We ran PET-OMat-S (machine-learned potential) on Sr₂ZnSi₃ (space group Cm, monoclinic) and found that its cell volume per atom is 22.9 Å³ per atom.

When Ag₂Cu₃Zn (space group P4/mmm, tetragonal) is calculated with HISS+SOC, the cell volume per atom is 14.2 Å³ per atom.

We ran DFT (PBEsol) on Mg₃HgO₄ (space group Pmm2, orthorhombic) and found that its cell volume per atom is 12.7 Å³ per atom.

We ran MEAM (force field) on L10 VPt and found that its cell volume per atom is 14.0 Å³ per atom. As measured, it has a volume of 14.08 Å³/atom (diffraction).

We ran DFT (PBEsol) on Al3GaPNAs2 (space group Amm2) and found that its cell volume per atom is 18.8 Å³ per atom.

When CaZnO₂ (space group P4̄m2, tetragonal) is calculated with DFT-LDA, the cell volume per atom is 12.5 Å³ per atom.

When SiP (space group P-3m1) (+0.5% biaxial strain in the (0001) plane) is calculated with rev-vdW-DF2, the cell volume per atom is 20.6 Å³ per atom. In the lab, unstrained SiP (Cmc21) shows a volume of 20.64 Å³/atom (293 K, diffraction).

When Ba₃Sr (space group P6̄m2, hexagonal) is calculated with SevenNet-0 (machine-learned potential), the cell volume per atom is 62.2 Å³ per atom.

We ran TPSS on RhNiSi₄ (space group R3̄m, rhombohedral) and found that its cell volume per atom is 14.1 Å³ per atom.

When RhAl (space group P42/mmc) is calculated with DFT (r2SCAN), the cell volume per atom is 14.0 Å³ per atom.

When H (space group I4/mmm) (at 2 GPa) is calculated with HSE06+D3 (remark: doubtful: two programs disagree under rVV10), the cell volume per atom is 7.5 Å³ per atom.

We ran r2SCAN+D3(BJ) on BaRh₂Cu (space group R3̄m, rhombohedral) and found that its cell volume per atom is 22.3 Å³ per atom.

When LaY₂TiO (space group P4/mmm, tetragonal) is calculated with SCAN, the cell volume per atom is 22.7 Å³ per atom.

When TiMo2Zr6N3 (space group C2/m) is calculated with DFT (r2SCAN), the cell volume per atom is 16.8 Å³ per atom.

We ran WC on Mg₂Au₄Se₃S₅ (space group P1, triclinic) and found that its cell volume per atom is 20.1 Å³ per atom.

When MgInZr₈Ag₂ (space group I4/mmm, tetragonal) is calculated with DFT (PBEsol) (remark: doubtful: it relaxed to a cell whose proportions differ from the given one's by over 8%), the cell volume per atom is 21.1 Å³ per atom.